Computed values

(010)-oriented Sc₂TiSiO₇ surface (Cm, no. 8), 8.8 Å thin film by PBE → ionisation energy 6.37 eV
(110)-oriented tetragonal SiS₂ surface (I4̄2d, no. 122), 10.0 Å thin film by PBE+D3(BJ) → ionisation energy 6.73 eV
Ga3Te2Se (Cm), sheet, 1 layer by HSE06@PBE → ionisation energy 5.45 eV
(112̄0)-oriented Cd₂SeTe surface (P3m1, no. 156), 6.7 Å thin film by PBE → ionisation energy 5.51 eV
(110)-oriented Sn₂GeSi surface (C2/m, no. 12), film thickness: 12.2 Å, termination: H by revPBE → ionisation energy 4.57 eV
BN (P6̄m2, no. 187), 2D form, 4-layer slab by r²SCAN+rVV10 (remark: doubtful) → ionisation energy 6.09 eV
Pt₄Tl₂Bi₃I₃ (Cm, no. 8), 2D form, 2-layer slab by PBE+D3(BJ) (remark: doubtful) → ionisation energy 4.45 eV
(010)-oriented monoclinic KO₃Cl surface, 5.6 Å thin film by r2SCAN → ionisation energy 7.19 eV
(110)-oriented Cd₂SSe surface (P4/mmm, no. 123), 5.5 Å thin film by r²SCAN+rVV10 → ionisation energy 5.52 eV
GeBiSbSe4, sheet by PBE (remark: doubtful) → ionisation energy 5.56 eV
(112̄0)-oriented GaAlNAs surface (P3m1, no. 156), 5.3 Å thin film by PBEsol → ionisation energy 5.03 eV
(100)-oriented MgHg₂Te₃ surface (I4̄m2, no. 119), 9.2 Å thin film by PBEsol → ionisation energy 5.20 eV
Sb₂Se₃ (Pnma, no. 62), 2D form, 2-layer slab by rSCAN → ionisation energy 5.18 eV; vs experiment: Sb2Se3 (orthorhombic, Pbnm setting, Pnma): ionisation energy 5.13 eV ((100) face, XPS valence band edge and secondary electron cut-off)
(001)-oriented diamond cubic Si surface, film thickness: 6.8 Å, termination: H by PBE → ionisation energy 5.31 eV
(010)-oriented MgCd₂HgSe₄ surface (Cm, no. 8), 4.3 Å thin film by HSE06@PBE → ionisation energy 6.33 eV
WMoS₂Se₂ (Pm, no. 6), 2D form, 1-layer-thick film by r2SCAN (remark: doubtful) → ionisation energy 6.06 eV
alpha-quartz SiO2 (P3121), (0001) surface, 12.9 Å film by PBE → ionisation energy 8.37 eV; vs experiment: SiO2 (amorphous): ionisation energy 9.4 eV
SrPb2Sn3O6, sheet by PBE0@PBE (remark: doubtful) → ionisation energy 4.22 eV
In3P2Sb (I-4m2), (100) surface, 8.6 Å film by PBEsol → ionisation energy 4.72 eV
MoS₂, neutral sulfur-on-molybdenum antisite in a sheet, 36-atom host supercell by PBE → ionisation energy 5.54 eV
(101̄0)-oriented wurtzite ZnS surface (P6₃mc, no. 186), 13.1 Å thin film by r2SCAN → ionisation energy 6.22 eV; vs experiment: ZnS (phase not stated): ionisation energy 7.5 eV (photothreshold)
CdSnO₃, (0001) slab, film thickness ~15 Å, plane indexed on the ordered lattice, Mg replacing the outermost Cd atoms by WC → ionisation energy 6.19 eV
orthorhombic TlF (Pbcm), sheet, 2 layers by HSE06@PBE → ionisation energy 6.48 eV
Zn2SeTe (P3m1), (11-20) surface, 4.1 Å film by PW91 → ionisation energy 5.81 eV
(001)-oriented β-Ga₂O₃ surface (C2/m, no. 12), 5.6 Å thin film by LDA → ionisation energy 7.07 eV
(100)-oriented NaAg₂SbS₄ surface (I4̄2m, no. 121), 15.2 Å thin film by PBE+D3(BJ) → ionisation energy 5.35 eV
(100)-oriented MgSiO₃ surface (C2/m, no. 12), 15.5 Å thin film by PBEsol → ionisation energy 6.55 eV
thorite (ThSiO₄), (110) face, 10.1 Å thin film by r2SCAN → ionisation energy 7.27 eV
GaBi, (110) film, about 11 Å thick, with Sb for the outermost Bi by PBE+D3(BJ) → ionisation energy 4.15 eV
HfSSe (P3m1, no. 156), 2D form, 1-layer-thick film by PBE → ionisation energy 5.73 eV
Hf₃S₅Se, 2D form by HSE06 → ionisation energy 6.72 eV
(100)-oriented ZnSb₂O₆ surface (P4₂/mnm, no. 136), 7.0 Å thin film by rev-vdW-DF2 → ionisation energy 8.43 eV